formula	space group	theory	atomic volume [Å^3/atom]	experiment
In<sub>2</sub>TeN	No. 123	PBEsol	21.9	-
HgCN<sub>2</sub>	No. 166	PBEsol0	13.7	HgCN2 (P21/c): volume 15.25 Å³/atom (diffraction)
La2AlIn3Te6	Cm	PET-OMat-S (machine-learned potential)	35.5	-
Ga<sub>4</sub>AsBi<sub>3</sub>	No. 215	PBEsol	29.3	-